Calculated properties

tetragonal CuNa3O3 (space group #136); PBEsol (remark: doubtful); CBM effective mass 2.83 m0
tetragonal AsCe2GaSb4 (space group #107), (001) plane strained biaxially by -3.6%; r2SCAN; strain perpendicular to the (001) plane 5.285 %
Pb4C3Ge (space group Amm2), -3% biaxial strain in the (010) plane, other dimensions held; r2SCAN; near-Fermi-level density of states (DOS, window half-width ≈ 0.2 eV) 0.160 states/eV per atom; avg. in-plane stress (+ = tension) -5.633 GPa
rhombohedral Cd5SSe2Te2 (space group #160), uniaxially strained by +1% along [0001]; PBE+D3 (remark: doubtful: the gap is so narrow that the bands may be crossed or inverted); calculated bandgap 0.08 eV
Chevrel-phase Mo6S8Sn, uniaxially strained by +0.8% along [0001]; PBEsol; V/N 17.9 Å^3/atom [measured: unstrained Mo6S8Sn (R-3): volume 18.54 Å³/atom (diffraction)]
cubic AgCuNiSn (space group #216), (001) plane strained biaxially by +0.5%; PBE (remark: doubtful); avg. in-plane stress (+ = tension) 0.318 GPa
GeS (germanium monosulfide), atomically thin sheet, uniaxial Δa/a_0 = -0.75%, with a the shortest lattice vector; HSE06@PBE; EA 3.07 eV
Cd2HfGeO6 (space group R3); PBE+rVV10L; calculated bandgap 2.16 eV
PbS2Se2Sn3, atomically thin sheet; PBE; calculated E_g^dir 1.309 eV
simple cubic antimony; revPBE; mean Fermi velocity ⟨v_F⟩ 15.44 10⁵ m/s
orthorhombic Cu2P2Si (space group #47), pressurized to 10 GPa; PBE; V/N 14.1 Å^3/atom
rhombohedral CHf5N4 (space group #166), (0001) plane strained biaxially by -3.6%; PET-OMAD-S (machine-learned potential); V/N 11.1 Å^3/atom